Calculated properties

With r2SCAN+rVV10, we obtain for brucite magnesium hydroxide in P-3m1 a calculated band gap of 5.25 eV.
With r2SCAN, we obtain for Li₁₁Ir₇Pt₄Ga₂₂ in C2/m an energy of formation of -0.58 eV per atom.
Calculations on HfO2: monoclinic HfO2 with 2 O added, in charge state −2, structure bd5dfc with our DFT code (PBEsol) yield an energy from the start of 0.10 eV.
With r2SCAN, we obtain for tetragonal Ba₂DyCu₃O₆ (remark: 4f levels left out) a calculated least direct gap of 0.55 eV.
With VASP (PBEsol with hybrid band edges), we obtain for CuI:Li (40% CuBr, [Li] = 10^18 cm⁻³, growth temperature 350 °C, anion share 1) a log10 of the holes per cm³ of 18.81 and an acceptor level of 0.185 eV.
Calculations on Na₂PtH₆ in Fm-3m with HSE06 yield a calculated least direct gap of 5.45 eV.
With r2SCAN+rVV10, we obtain for the (001) surface of Cs2Pt5GaP2 in P4/mmm a work function of 2.30 eV.
Calculations on tetradymite-type Bi₂Te₂Se in R-3m with r2SCAN+D4 yield a volume of 33.4 Å³ per atom.
With the study of a defect (r2SCAN, against HSE06's band edges), we obtain for oxygen-site nitrogen in uranyl chloride (UO₂Cl₂) in Pnma a defect's formation energy in mid-gap, under the growth that favours it of 3.95 eV.
Calculations on Na₂SnS₂ in Pnma with r2SCAN+rVV10 yield a calculated band gap of 1.59 eV.
With r2SCAN+rVV10, we obtain for fcc cesium (nonmagnetic calculation) an energy of formation of 0.00 eV per atom.
With r2SCAN, we obtain for double perovskite Sr₂CaTeO₆ a density of 5.23 g/cm³, an energy above competing phases of -39 meV/atom and a cohesive energy of 5.12 eV/atom.
With r2SCAN+rVV10, we obtain for LiVF₆ in R-3 a volume of 11.3 Å³ per atom.
With PBEsol, we obtain for TbFe2Si2 in I4/mmm an energy of formation of -0.74 eV per atom.
Calculations on tantalum oxynitride (TaON) in R-3m with r2SCAN+D4 yield a calculated band gap of 2.38 eV. In the lab, TaON (P21/c) shows a band gap of 2.4 eV (powder, diffuse reflectance).
With HSE06+D3, we obtain for cadmium chloride (CdCl₂) in R-3m a calculated least direct gap of 5.12 eV and a density of 4.16 g/cm³. Experimentally, it has a band gap of 6.4 eV (single crystal, near-normal-incidence reflectance) and a density of 4.049 g/cm³ (C19).